Within r²SCAN+U, Sr₃TiV₂O₉ in C2 is found to have a bulk elastic modulus of 175 GPa.

Within DFT-r2SCAN, MgTi₂S₄ in C2/m is found to have a bulk elastic modulus of 73 GPa.

SrRuIrO₆ in P312 was studied in DFT-r2SCAN, where its bulk elastic modulus equals 102 GPa.

Within r²SCAN+rVV10, Gd₆CoCl₁₀ in P1̄ is found to have a bulk elastic modulus of 23 GPa.

Within r²SCAN+rVV10, Sn2Se3 in Pnma is found to have a bulk elastic modulus of 28 GPa.

Within DFT-r2SCAN, La₂Pd₄Ge₃Sb in P4̄m2 is found to have a bulk elastic modulus of 110 GPa.

Within r²SCAN+U, CrZrSnO₆ in P4₂nm is found to have a bulk elastic modulus of 221 GPa.

Hf₂NiGe₂ in C2/m was studied in DFT-r2SCAN, where its bulk elastic modulus equals 161 GPa.

Within DFT-r2SCAN, BiAuOSe in P2₁ is found to have a bulk elastic modulus of 20 GPa.

Within DFT-r2SCAN, SrMgAl2Sn in Imm2 is found to have a bulk elastic modulus of 49 GPa.

RuIr₃Cu₂B₃ in Amm2 was studied in DFT-r2SCAN, where its bulk elastic modulus equals 263 GPa.

Within DFT-r2SCAN, Y₃NiPt₂ in P2₁/m is found to have a bulk elastic modulus of 99 GPa.

Within DFT-r2SCAN, GaSbO₄ in Cmmm is found to have a bulk elastic modulus of 210 GPa.

Hf₃Fe₄P₄ in Immm was studied in DFT-r2SCAN, where its bulk elastic modulus equals 168 GPa.

NiAs-type NiPo was studied in DFT-r2SCAN, where its bulk elastic modulus equals 96 GPa.

Ta₅FeRu₄ in P4/mmm was studied in DFT-r2SCAN, where its bulk elastic modulus equals 250 GPa.

Within DFT-r2SCAN, Pd₂AgSe in Cmcm is found to have a bulk elastic modulus of 122 GPa.

Ba₂PtHfO₆ in Fm3̄m was studied in DFT-r2SCAN, where its bulk elastic modulus equals 178 GPa.

Within r²SCAN+rVV10, Bi9Sb in Cm is found to have a bulk elastic modulus of 35 GPa.

Within DFT-r2SCAN, CsAl₃(Se₂O₅)₃(SeO₃)₂ in P6̄2c is found to have a bulk elastic modulus of 40 GPa.

Within DFT-r2SCAN, ScHfNi₂ in Fm3̄m is found to have a bulk elastic modulus of 141 GPa.

ScPd₇P₂ in I4/mmm was studied in DFT-r2SCAN, where its bulk elastic modulus equals 169 GPa.

Mg(H₂SO₄)₂(HSO₄)₂ in P2₁/c was studied in r²SCAN+rVV10, where its bulk elastic modulus equals 24 GPa.

Within DFT-r2SCAN, TiO₂-II in Pbcn is found to have a bulk elastic modulus of 229 GPa. Measurements on it find a bulk modulus of 258 GPa (powder).

Ba₂Mg₁₂Au₇ in P6̄ was studied in DFT-r2SCAN, where its bulk elastic modulus equals 56 GPa.

Within DFT-r2SCAN, ScIrIn₅ in P4/mmm is found to have a bulk elastic modulus of 87 GPa.

La₂Mo₂Ge₂C in C2/m was studied in DFT-r2SCAN, where its bulk elastic modulus equals 109 GPa.

Within DFT-r2SCAN, Sr₂Au₅Al₅ in Amm2 is found to have a bulk elastic modulus of 83 GPa.

Within DFT-r2SCAN, ordered Sr₀.₅Ca₀.₅Mg in P4/mmm is found to have a bulk elastic modulus of 23 GPa.

Nb2RuB2 in P4/mnc was studied in DFT-r2SCAN, where its bulk elastic modulus equals 283 GPa.

Within r²SCAN+rVV10, BaPt₂As in I4̄2d is found to have a bulk elastic modulus of 81 GPa.

RhTe in P2₁/c was studied in DFT-r2SCAN, where its bulk elastic modulus equals 110 GPa.